Calculated properties

trigonal TiNi3O5 (No. 143) by r2SCAN+U -> mean atomic volume 9.8 Å3/atom
Mo3O8 (C2/m) by r2SCAN+U -> mean atomic volume 15.7 Å3/atom
tetragonal Co2Na4K2O5 (No. 136) by r2SCAN+U -> mean atomic volume 15.7 Å3/atom; vs observed: volume = 15.95 Å³/atom (diffraction)
monoclinic RuMgY2O6 (No. 14) by DFT (r2SCAN) -> mean atomic volume 11.4 Å3/atom
orthorhombic KCs5AsI3 (No. 38) by DFT (r2SCAN) -> mean atomic volume 58.9 Å3/atom
cubic Cr4CoLiS8 (No. 216) by DFT (r2SCAN) -> mean atomic volume 17.5 Å3/atom
monoclinic RuCo2Y2 (No. 15) by DFT (r2SCAN) -> mean atomic volume 18.7 Å3/atom
orthorhombic WAl2O6 (No. 60) by DFT (r2SCAN) -> mean atomic volume 9.5 Å3/atom